DFT results

rhombohedral Ag2PdO3 (R32, #155), temperature: 900, bands: hse06
functional: Boltzmann transport with scattering in proportion to the density of states (r²SCAN's bands fitted to HSE06's, with spin-orbit coupling)
undoped Seebeck coefficient at 900 K (scattering rate proportional to the DOS): -501 μV/K

In2Al3Sb5 (C2), temperature: 300, bands: hse06, carriers: electrons, doping: 19
functional: phonons at Γ and the response to a field (r²SCAN+rVV10)
static dielectric constant εs (AMSET input): 13.2
effective polar-mode energy Epo: 26 meV

cubic Bi12SnO20 (I23, #197), wavelength: 248, thickness: 2000, diameter: 50, bias: 3, gap: HSE06, bands: semilocal, shift: 1.48
functional: a photodiode's simulation (drift-diffusion from r²SCAN and HSE06, with an input set by hand)
remark: with an input set by hand
photodiode 3 dB bandwidth: 1.19 GHz
quantum efficiency at a wavelength of 248 nm: 90 %
product of 3 dB bandwidth and QE: 1.06 GHz
saturation current density J_sat: 692.7 A/cm²

orthorhombic Hf3O3N2 (Cmcm, #63)
functional: DFT-r2SCAN
net magnetic moment μ: 0.0 Bohr magnetons per atom

hexagonal TmTa5B12 (P6/mmm, #191)
functional: r²SCAN with the coupling to phonons
electronic specific heat coefficient γ calculated with r2SCAN: 13.08 mJ/(mol K²)

monoclinic Li6Pd5As(20-1) surface (P2/m, #10)
functional: DFT-r2SCAN
surface energy σ: 1.0 J/m²

Mg2Ga4Sn (I4/mmm)
functional: DFT-r2SCAN
net magnetic moment μ: 0.0 Bohr magnetons per atom

monoclinic Cd3SiAs3 (P2/c, #13)
functional: r²SCAN+rVV10
atomic volume: 25 Å^3/atom

Na3Mn6Ga2As6Te2 (P-3m1), double counting: fixed, bands: r2scan, kelvin: 600
functional: r²SCAN+DMFT at 600 K with a fixed double counting, paramagnetic, with an assumed rate for phonons
dc resistivity ρ at T = 600 K (DMFT): 1401 uOhm cm
Seebeck coefficient S of the paramagnetic phase at T = 600 K from DMFT: 61 μV/K

cubic SnO2 (I-43m, #217)
functional: r²SCAN+rVV10
shear modulus: 5 GPa
E-modulus: 14 GPa
lab value: SnO2 (P42/mnm): shear modulus 98 GPa (polycrystal, ultrasonic), Young's modulus 262 GPa (single crystal, Voigt-Reuss-Hill average of ultrasonic elastic constants)

hexagonal Zr3NbBe2B6 (P6/mmm, #191), spin-orbit: if heavy
functional: DFT-r2SCAN
ρph(300 K) along the best-conducting direction (r2SCAN, SOC-corrected where applicable): 10.17 uOhm cm
resistivity along the most resistive direction divided by that along the least resistive (r²SCAN, any spin-orbit correction included): 1.12
phonon-limited resistivity at 77 K from the Ziman formula (r2SCAN, including any spin-orbit correction): 0.66 uOhm cm
relative temperature coefficient of the electron-phonon resistivity, d(ln ρ)/dT, at room temperature: 0.485 % per K
τ_Drude (300 K, r2SCAN, SOC-corrected where applicable): 23.0 fs
plasma energy ħω_p calculated with r2SCAN, including any SOC shift: 4.49 eV

cubic Y2Si2O7(110) surface (Fd-3m, #227)
functional: DFT-r2SCAN
valence band maximum below the vacuum level: 5.5 eV